Simulation summary

Crystal  Symmetry  Theory  Result  measured
Fe1 P8 Ru1  C2, monoclinic  HSE06 hybrid DFT  calculated E$_{gap}$ 1.73 eV  -
Ba1 Br1 H1 S1  P6$_3$mc, hexagonal  r2SCAN+rVV10  ε(0) 6.7  -
Te3 Tl2  Pbam, orthorhombic  r2SCAN meta-GGA  ΔH$_f$ -0.20 eV per atom  Te3 Tl2 (C2/c): formation enthalpy -90.2 kJ/mol (at 298 K, by electromotive force measurements)
Cs1 F1 I1  I4/mmm, tetragonal  r2SCAN meta-GGA  volume 35.1 Å^3/atom  -
Ba1 Pt1 Sr1  Pnma, orthorhombic  r2SCAN, from the optical spectrum  free-carrier plasma energy 1.77 eV  -
Cd1 Li2 Si1 Te4  I$\bar{4}$, tetragonal  r2SCAN meta-GGA  volume 31.2 Å^3/atom  -
Cs2 Ge1 O3  Cmcm, orthorhombic  r2SCAN+rVV10  magnetization M 0.00 μ_B/atom  -
Ba3 Cl2 Ga2 O5  I2$_1$3, cubic  r2SCAN meta-GGA  crystallographic density D$_x$ 4.77 g/cm^3; signed distance to the hull of all other phases (positive above) -14 meV/atom; cohesive energy (E$_{coh}$) 5.07 eV per atom  -